{"compound": "LaRu12B6", "space_group": "R-3m", "method": "PBEsol", "formation energy per atom [eV atom⁻¹]": -0.25}
{"compound": "GeO8Zr3", "space_group": "I-42m", "system": "3 GPa", "observed": "GeO8Zr3 (I-42m) at ambient pressure: a = 5.005, c = 10.55 Å (neutron diffraction)", "method": "HSE06", "cell parameter a [angstrom]": 4.984, "c [angstrom]": 10.39, "volumetric mass density [g/cm^3]": 6.100, "average nearest-neighbor distance ⟨d_NN⟩ [angstrom]": 1.934, "smallest first-neighbour distance of oxygen [angstrom]": 1.768, "distance from O to its farthest first-shell neighbor [angstrom]": 2.156}
{"compound": "Co2RhSc3", "space_group": "P4/mmm", "method": "PET-OMat-S (machine-learned potential)", "mean atomic volume [Å3/atom]": 15.8}
{"compound": "BiCsNa2", "space_group": "Fm-3m", "system": "same cell size and shape as CsNa2Sb", "method": "evGW0@r²SCAN", "theoretical E_g (direct) [eV]": 1.307}
{"compound": "BaPb2Rh3", "space_group": "P6/mmm", "system": "same cell size and shape as BaRh3Sn2", "method": "r²SCAN", "average nearest-neighbor distance ⟨d_NN⟩ [angstrom]": 2.790, "average Pb-site bond length (6 nearest neighbors) [angstrom]": 2.647}
{"compound": "CdH12O9Te", "space_group": "R3", "method": "PBEsol", "mean atomic volume [Å3/atom]": 9.2}
{"compound": "double perovskite tricalcium tungstate", "observed": "band gap = 3.6 eV (powder, diffuse reflectance)", "method": "Hartree-Fock", "theoretical band gap [eV]": 12.96}
{"compound": "CoIrV2", "space_group": "R-3m", "method": "PBEsol", "remark": "not the ground state", "formation energy per atom [eV atom⁻¹]": -0.17}